First-principles data

## AsTi [P63/mmc, no. 194], (11-20) face, film thickness 5.4 Å
DFT (PBE) results
work function: 4.30 eV

## WMo3Te8 [Pmm2], neutral H interstitial, 24-atom cell, from the pure elements
rev-vdW-DF2 results
energy of formation: 0.55 eV

## BN [P-6m2, no. 187], neutral boron vacancy (V_{B}) (site 2 of 2), supercell of 48 atoms
DFT (LDA) results
total spin magnetic moment of the cell: 3 Bohr magnetons
largest local magnetic moment (spin contribution): 0.672 Bohr magnetons

## ordered Mo0.75W0.25S2 [Imm2, no. 44], neutral sulfur vacancy (V_{S}) (site 2 of 4), supercell size: 24 atoms, reference: pure elements
rev-vdW-DF2 results
remark: doubtful: it includes the strain energy of another functional's geometry
energy of formation: 3.22 eV

## AgFSSr [P4/nmm, no. 129], (100) face, film thickness 6.1 Å
rev-vdW-DF2 results
remark: doubtful: it includes the strain energy of another functional's geometry
specific surface energy: 0.96 J m⁻²

## Li4O4Si [Cmcm, no. 63]
rigid-ion Morse (force field) results
compression modulus: 120 GPa

## CuAu-ordered In0.5Ga0.5Sb [P-4m2, no. 115]
PBE+D3(BJ) results
remark: doubtful: it includes the strain energy of another functional's geometry
ΔE_mix vs. F-43m InSb and F-43m GaSb: 15.09 meV atom⁻¹

## Nb3RuN4 [P3m1], Sn substituting for Nb (site 1 of 3), under -0.75% of biaxial strain in the (0001) plane, 16.7% Sn
DFT (PBEsol) results
a-axis length: 3.082 Å
c-axis lattice parameter: 10.92 Å
average of the 6 shortest interatomic distances from the doping site: 2.908 Å
volumetric strain based on volume per atom: 7.743 %

## ordered Sn0.5Ge0.5Se2 [P2/m, no. 10], two-dimensional crystal, N = 2 layers
rev-vdW-DF2 results
mean density of states in a window of roughly ±0.2 eV centred on E_F: 0.212 states/eV per atom

## ClLi4P [R-3m, no. 166]
DFT (PBE) results
electron band mass: 0.34 m_e

## CoSiV [F-43m, no. 216]
MACE-MPA-0 (machine-learned potential) results
volume per atom: 13.6 Å3/atom
experimental value: CoSiV (Pnma): volume 12.23 Å³/atom (293 K, diffraction)

## PtS2Se2Sn, two-dimensional crystal
DFT (PBEsol) results
electron affinity: 4.75 eV